Q: What does revPBE+D3 give for hexagonal Ce7Ni3 (P63mc, hexagonal) (remark: it relaxed far from the starting structure)?
A: The modulus of elasticity in shear (isotropic) is 17.1 GPa, the polycrystalline Young's modulus E is 46.6 GPa, the isotropic Poisson ratio ν is 0.366, the second-order elastic constant C11 is 76.4 GPa, the second-order elastic constant C12 is 47.3 GPa and the second-order elastic constant C13 is 44.9 GPa.

Task: estimate the rVV10 result for rhombohedral dipotassium magnesium dicarbonate (R-3m, rhombohedral).
Answer: modulus of elasticity in shear (isotropic) 26.8 GPa, polycrystalline Young's modulus E 70.8 GPa, isotropic Poisson ratio ν 0.321, second-order elastic constant C11 176 GPa, second-order elastic constant C12 57.6 GPa and second-order elastic constant C13 33.8 GPa

Q: What does r2SCANh give for rock-salt silver monochloride?
A: The modulus of elasticity in shear (isotropic) is 8.88 GPa, the polycrystalline Young's modulus E is 25.1 GPa, the isotropic Poisson ratio ν is 0.416, the second-order elastic constant C11 is 69.3 GPa, the second-order elastic constant C12 is 39.7 GPa and the second-order elastic constant C13 is 39.7 GPa.
Experimentally, it has a shear modulus of 8.1 GPa (rock salt, 300 K, Hill average of single-crystal constants, ultrasonic pulse), a Young's modulus of 20 GPa, a Poisson's ratio of 0.414 (isotropic average of measured elastic constants), a C11 of 60.1 GPa (NaCl type, single crystal, 298 K) and a C12 of 36 GPa (NaCl structure).

Q: What does vdW-DF2 give for coloradoite (mercury(II) telluride)?
A: The modulus of elasticity in shear (isotropic) is 8.91 GPa, the polycrystalline Young's modulus E is 24.0 GPa, the isotropic Poisson ratio ν is 0.345, the second-order elastic constant C11 is 32.1 GPa, the second-order elastic constant C12 is 22.6 GPa and the second-order elastic constant C13 is 22.6 GPa.
When it is measured, the shear modulus is 14.7 GPa, the Young's modulus is 39.4 GPa (290 K, Hill average from single-crystal stiffnesses), the Poisson's ratio is 0.344 (isotropic average of measured elastic constants), the C11 is 54.8 GPa (zincblende, 290 K) and the C12 is 38.1 GPa (zincblende, 290 K).

Q: What does revPBE+D3 give for Ta4AlC3 (P63/mmc)?
A: The modulus of elasticity in shear (isotropic) is 166 GPa, the polycrystalline Young's modulus E is 410 GPa, the isotropic Poisson ratio ν is 0.232, the second-order elastic constant C11 is 470 GPa, the second-order elastic constant C12 is 162 GPa and the second-order elastic constant C13 is 159 GPa.
As measured, it has a shear modulus of 132 GPa, a Young's modulus of 324 GPa and a Poisson's ratio of 0.23 (β).

Q: What does revPBE+D3 give for rock-salt CaSe (Fm-3m)?
A: The modulus of elasticity in shear (isotropic) is 36.7 GPa, the polycrystalline Young's modulus E is 89.5 GPa, the isotropic Poisson ratio ν is 0.219, the second-order elastic constant C11 is 130 GPa, the second-order elastic constant C12 is 14.6 GPa and the second-order elastic constant C13 is 14.6 GPa.

Q: What does AM05 give for rhombohedral Sb (R-3m)?
A: The modulus of elasticity in shear (isotropic) is 29.4 GPa, the polycrystalline Young's modulus E is 71.1 GPa, the isotropic Poisson ratio ν is 0.208, the second-order elastic constant C11 is 101 GPa, the second-order elastic constant C12 is 23.5 GPa and the second-order elastic constant C13 is 23.4 GPa.
Measurements on it find a shear modulus of 20 GPa (trigonal), a Young's modulus of 75.8 GPa, a Poisson's ratio of 0.33 (293 K), a C11 of 101.3 GPa (single crystal, 295 K), a C12 of 30.9 GPa (295 K, quoted from Pace et al.) and a C13 of 29.2 GPa (single crystal, 295 K).

Q: What does SCAN give for gray arsenic (R-3m, rhombohedral)?
A: The modulus of elasticity in shear (isotropic) is 27.1 GPa, the polycrystalline Young's modulus E is 65.7 GPa, the isotropic Poisson ratio ν is 0.212, the second-order elastic constant C11 is 140 GPa, the second-order elastic constant C12 is 46.3 GPa and the second-order elastic constant C13 is 28.3 GPa.
As measured, it has a Young's modulus of 75.8 GPa, a C11 of 130 GPa (trigonal, single crystal, 298 K), a C12 of 30.3 GPa (single crystal, ultrasonic pulse echo) and a C13 of 64.3 GPa (single crystal, ultrasonic pulse echo).

Q: What does r²SCAN give for half-Heusler HfCoSb (F-43m)?
A: The modulus of elasticity in shear (isotropic) is 91.5 GPa, the polycrystalline Young's modulus E is 229 GPa, the isotropic Poisson ratio ν is 0.251, the second-order elastic constant C11 is 301 GPa, the second-order elastic constant C12 is 79.1 GPa and the second-order elastic constant C13 is 79.1 GPa.
As measured, it has a Young's modulus of 192 GPa (half-Heusler, polycrystal, PEM).

Task: estimate the HSE result for wolframite-type indium orthotantalate.
Answer: modulus of elasticity in shear (isotropic) 77.5 GPa, polycrystalline Young's modulus E 205 GPa, isotropic Poisson ratio ν 0.322, second-order elastic constant C11 277 GPa, second-order elastic constant C12 157 GPa and second-order elastic constant C13 158 GPa

Q: What does r2SCAN0 give for eulytine-type bismuth orthogermanate?
A: The modulus of elasticity in shear (isotropic) is 47.9 GPa, the polycrystalline Young's modulus E is 112 GPa, the isotropic Poisson ratio ν is 0.174, the second-order elastic constant C11 is 123 GPa, the second-order elastic constant C12 is 24.7 GPa and the second-order elastic constant C13 is 24.7 GPa.
As measured, it has a C11 of 115.8 GPa (single crystal, 298 K) and a C12 of 27 GPa (single crystal, 298 K).

Task: estimate the r2SCAN+rVV10 result for diamond cubic Si (Fd-3m).
Answer: modulus of elasticity in shear (isotropic) 68.2 GPa, polycrystalline Young's modulus E 166 GPa, isotropic Poisson ratio ν 0.219, second-order elastic constant C11 168 GPa, second-order elastic constant C12 63.5 GPa and second-order elastic constant C13 63.5 GPa
Measurements on it find a shear modulus of 66.6 GPa (isotropic aggregate from single-crystal elastic data), a Young's modulus of 169 GPa (single crystal, bulk crystal), a Poisson's ratio of 0.28 (cubic), a C11 of 166 GPa (cubic, single crystal, 298 K), a C12 of 64 GPa (cubic, single crystal, 298 K) and a C13 of 67.4 GPa (single crystal, sample axes, axes 1 and 2 not cube axes, laser ultrasonics group velocity).

Task: estimate the OFR2 result for γ-Ge3N4 (Fd-3m).
Answer: modulus of elasticity in shear (isotropic) 168 GPa, polycrystalline Young's modulus E 407 GPa, isotropic Poisson ratio ν 0.210, second-order elastic constant C11 380 GPa, second-order elastic constant C12 161 GPa and second-order elastic constant C13 161 GPa
As measured, it has a shear modulus of 141 GPa (γ, spinel, nanoindentation).

Q: What does GGA-PBEsol give for AlSb (F-43m)?
A: The modulus of elasticity in shear (isotropic) is 29.1 GPa, the polycrystalline Young's modulus E is 74.0 GPa, the isotropic Poisson ratio ν is 0.271, the second-order elastic constant C11 is 80.8 GPa, the second-order elastic constant C12 is 40.3 GPa and the second-order elastic constant C13 is 40.3 GPa.
Experiment gives it a shear modulus of 31.1 GPa (zincblende, isotropic polycrystal average), a Young's modulus of 83 GPa (polycrystal, 298 K), a Poisson's ratio of 0.33 (zincblende), a C11 of 89.39 GPa (sphalerite, 300 K, ultrasonic wave propagation) and a C12 of 43.4 GPa (cubic).

Task: estimate the rVV10 result for rock-salt strontium monotelluride (Fm-3m, cubic).
Answer: modulus of elasticity in shear (isotropic) 21.2 GPa, polycrystalline Young's modulus E 52.7 GPa, isotropic Poisson ratio ν 0.245, second-order elastic constant C11 82.0 GPa, second-order elastic constant C12 10.8 GPa and second-order elastic constant C13 10.8 GPa

Q: What does r2SCAN+rVV10 give for thiospinel zinc thiochromite?
A: The modulus of elasticity in shear (isotropic) is 46.9 GPa, the polycrystalline Young's modulus E is 122 GPa, the isotropic Poisson ratio ν is 0.297, the second-order elastic constant C11 is 147 GPa, the second-order elastic constant C12 is 75.8 GPa and the second-order elastic constant C13 is 75.8 GPa.

Q: What does vdW-DF-cx give for CsCl-type LaAg?
A: The modulus of elasticity in shear (isotropic) is 15.6 GPa, the polycrystalline Young's modulus E is 43.1 GPa, the isotropic Poisson ratio ν is 0.378, the second-order elastic constant C11 is 69.3 GPa, the second-order elastic constant C12 is 53.6 GPa and the second-order elastic constant C13 is 53.6 GPa.
Experiment gives it a C11 of 60.3 GPa (270 K, elastic constant measurement) and a C12 of 43.2 GPa (270 K, elastic constant measurement).

Task: estimate the B3LYP result for cubic molybdenum (Im-3m, cubic).
Answer: modulus of elasticity in shear (isotropic) 118 GPa, polycrystalline Young's modulus E 309 GPa, isotropic Poisson ratio ν 0.306, second-order elastic constant C11 481 GPa, second-order elastic constant C12 157 GPa and second-order elastic constant C13 157 GPa
Experimentally, Mo (Im-3m) has a shear modulus of 125.6 GPa, a Young's modulus of 324 GPa (bcc, 298 K), a Poisson's ratio of 0.3, a C11 of 463 GPa (single crystal, 293 K) and a C12 of 167.6 GPa (single crystal, 300 K, adiabatic).

Task: estimate the HSEsol result for dimorphite (As4S3) (Pnma).
Answer: modulus of elasticity in shear (isotropic) 3.24 GPa, polycrystalline Young's modulus E 8.16 GPa, isotropic Poisson ratio ν 0.258, second-order elastic constant C11 10.9 GPa, second-order elastic constant C12 4.0 GPa and second-order elastic constant C13 3.5 GPa

Task: estimate the PBE0 result for lithium calcium hexafluoroaluminate (LiCAF).
Answer: modulus of elasticity in shear (isotropic) 38.1 GPa, polycrystalline Young's modulus E 96.8 GPa, isotropic Poisson ratio ν 0.271, second-order elastic constant C11 119 GPa, second-order elastic constant C12 42.5 GPa and second-order elastic constant C13 50.4 GPa
In experiments on LiCaAlF6 (P-31c), the Young's modulus is 110 GPa (single crystal).

Q: What does r2SCAN0 give for orthorhombic perovskite samarium scandium oxide?
A: The modulus of elasticity in shear (isotropic) is 95.2 GPa, the polycrystalline Young's modulus E is 244 GPa, the isotropic Poisson ratio ν is 0.282, the second-order elastic constant C11 is 331 GPa, the second-order elastic constant C12 is 127 GPa and the second-order elastic constant C13 is 137 GPa.

Task: estimate the HSE result for NaLiHSiB3O8 (P21/c).
Answer: modulus of elasticity in shear (isotropic) 37.5 GPa, polycrystalline Young's modulus E 91.8 GPa, isotropic Poisson ratio ν 0.225, second-order elastic constant C11 124 GPa, second-order elastic constant C12 25.7 GPa and second-order elastic constant C13 9.6 GPa

Task: estimate the SCAN result for wulfenite (lead molybdenum oxide) (I41/a, tetragonal).
Answer: modulus of elasticity in shear (isotropic) 25.6 GPa, polycrystalline Young's modulus E 68.4 GPa, isotropic Poisson ratio ν 0.338, second-order elastic constant C11 99.1 GPa, second-order elastic constant C12 63.4 GPa and second-order elastic constant C13 52.3 GPa
Experiment gives it a shear modulus of 24.5 GPa (wulfenite, single crystal, 298 K, isotropic average), a Young's modulus of 66 GPa, a Poisson's ratio of 0.342 (298 K, Hill average from single-crystal elastic constants, ultrasonic pulse), a C11 of 108 GPa (experiment of Gabrielyan 1975), a C12 of 68 GPa (ultrasound velocities) and a C13 of 52.8 GPa (single crystal).

Task: estimate the BLYP result for fluorite thorium oxide.
Answer: modulus of elasticity in shear (isotropic) 82.2 GPa, polycrystalline Young's modulus E 213 GPa, isotropic Poisson ratio ν 0.298, second-order elastic constant C11 336 GPa, second-order elastic constant C12 95.7 GPa and second-order elastic constant C13 95.7 GPa
In experiments on it, the shear modulus is 97.2 GPa (298 K, isotropic average from single-crystal elastic constants), the Young's modulus is 229 GPa (ceramic, 3.73% porosity), the Poisson's ratio is 0.284 (single crystal), the C11 is 367 GPa (fluorite, single crystal) and the C12 is 106 GPa (cubic, single crystal, 298 K).